First-principles data

formula, symmetry, case, theory, remark, result, experiment
Al3SbP2, "Cc, no. 9", -, revTPSS, doubtful: it includes the strain energy of another functional's geometry, formation energy -0.38 eV per atom, -
KBiTe2, "R-3m, no. 166", in the TlBiTe2 lattice, HSE06@PBE, -, computed band gap 1.52 eV, -
HfMoN, "Pmn2_1, no. 31", -, DFT (PBEsol), -, formation energy -0.97 eV per atom, -
KLaTi2O6, "Amm2, no. 38", -, HSEsol, -, computed band gap 3.48 eV, -
Na2Li2SSe, "R3m, no. 160", -, r2SCAN meta-GGA, -, formation energy -1.30 eV per atom, -
CuSnO2, "P4mm, no. 99", -, r2SCAN+D3(BJ), -, density of states within about 0.2 eV of the Fermi level 0.293 states/eV per atom; mean Fermi velocity 4.395 10⁵ m/s, -
CdSnHg2Se4, "Pmmm, no. 47", -, PET-MAD-S 1.6 (machine-learned potential), -, bulk modulus 61 GPa, -
ZrTiS4, P-4m2, at 4 GPa, rSCAN, -, computed smallest direct gap 0.564 eV, -
YAlO3, R32, -, DFT (PBEsol), -, bulk modulus 182 GPa, "YAlO3 (GdFeO3-type perovskite, Pnma): bulk modulus 192 GPa (isothermal, from high-pressure compression)"
PtNiSi, "F-43m, no. 216", -, DFT (PBE), -, lattice constant a 5.552 Å; density 10.94 g/cm³; mean distance to the nearest neighbour 2.404 Å, -
YSi3, "Pm-3m, no. 221", 10 GPa, r2SCAN+SOC, -, mean Fermi velocity 8.225 10⁵ m/s, -
Ge2TeSe, -, "two-dimensional structure, uniaxial ε = -1% along the shortest lattice translation", RPBE, doubtful, electron effective mass 0.17 electron masses, -
HfWO5, "Pmn2_1, no. 31", -, DFT (PBE), -, electron effective mass 0.76 electron masses, -
SnSi3Ge4, "Amm2, no. 38", -, MS2, -, volume 23.0 Å³ per atom, -
A15 Nb3Si, Pm-3n, -, TPSS, doubtful: it includes the strain energy of another functional's geometry, formation energy -0.41 eV per atom, -
tungsten mononitride (WN), "P6_3/mmc, no. 194", "(0001) biaxial strain, ε = +3%", DFT-LDA, -, density of states within about 0.2 eV of the Fermi level 0.344 states/eV per atom, -
Ni3AgMg4, Cmmm, -, DFT (PBEsol), -, formation energy -0.13 eV per atom, -
AlInPAs, R3m, -0.8% biaxial strain in the (11-20) plane, DFT-LDA, -, "hole mass (harmonic mean over directions) 0.193 m_e; mean in-plane stress, positive in tension -1.158 GPa", -
SrFe2P4O14, "P-1, no. 2", "(001) biaxial strain, ε = -3%", MACE-MPA-0 (machine-learned potential), not the ground state, volume 12.5 Å³ per atom, "unstrained SrFe2P4O14 (P-1): volume 12.15 Å³/atom (298 K, diffraction)"
InB3P4, "P-43m, no. 215", -, DFT (PBE), doubtful, Vickers hardness (empirical estimate) 11.39 GPa; longitudinal speed of sound in a polycrystal 7.611 km/s; transverse speed of sound in a polycrystal 4.481 km/s; elastic Debye temperature 599.7 K, -
Sr2BiNbO6, "Amm2, no. 38", -, DFT-LDA, -, formation energy -2.68 eV per atom, -
Al2NP, "P-6m2, no. 187", 2 GPa, PBE+D3(BJ), -, lattice constant a 3.649 Å; lattice constant c 5.377 Å; density 2.649 g/cm³; mean distance to the nearest neighbour 2.107 Å; shortest distance from P to its first shell of neighbours 2.107 Å; longest distance from P to its first shell of neighbours 2.107 Å, -
sodium niobate (NaNbO3), "Pm-3m, no. 221", -, GW (G0W0 from PBE), -, computed smallest direct gap 3.482 eV, "NaNbO3 (Pbcm): smallest direct gap 4.45 eV (295 K, spectroscopic ellipsometry)"
FeO, Fm-3m, -, PET-OMat-S (machine-learned potential), -, elastic constant C11 121.2 GPa; elastic constant C12 149.2 GPa; elastic constant C44 49.54 GPa, "C11 217 GPa (wüstite, single crystal), C12 121 GPa (wüstite, single crystal), C44 45.9 GPa (cubic, single crystal, nonstoichiometric wüstite, zero-pressure value of linear fit below 4.7 GPa, GHz ultrasonic interferometry)"
β-GaAlO3, "C2/m, no. 12", "ε_[010] = -3%, uniaxial", DFT (PBE), -, volume 10.3 Å³ per atom, -
Th2N2BrCl, "P2_1/m, no. 11", "(001) biaxial strain, ε = +3%", MACE-MPA-0 (machine-learned potential), -, "energy relative to the unstrained cell 13.63 meV/atom; mean in-plane stress, positive in tension 3.174 GPa", -
GeSi7C8, P3m1, -, r2SCAN meta-GGA, -, static dielectric constant 10.0, -
ScInN2, "R-3m, no. 166", "ε_[0001] = -0.75%, uniaxial", DFT (PBEsol), -, "energy relative to the unstrained cell 0.674 meV/atom; uniaxial stress, positive in tension -2.377 GPa", -
Zn2AsBr, "R3m, no. 160", "ε_[11-20] = +2.25%, uniaxial", DFT-LDA, -, mean transverse strain -0.774 %, -
3R-WS2, R3m, -1% uniaxial strain along [0001], GFN1-xTB (tight binding), -, computed smallest direct gap 2.096 eV, "unstrained WS2 (3R, R3m): smallest direct gap 2.06 eV (77 K, A exciton transition energy, exciton binding not added)"
GaSc5N6, "P-6m2, no. 187", -, PET-OMat-S (machine-learned potential), without LO-TO splitting, highest zone-center phonon 656 cm⁻¹, -
MgZn4O5, "C2/m, no. 12", "ε_[001] = +0.75%, uniaxial", rigid-ion Morse (force field), -, volume 9.2 Å³ per atom, -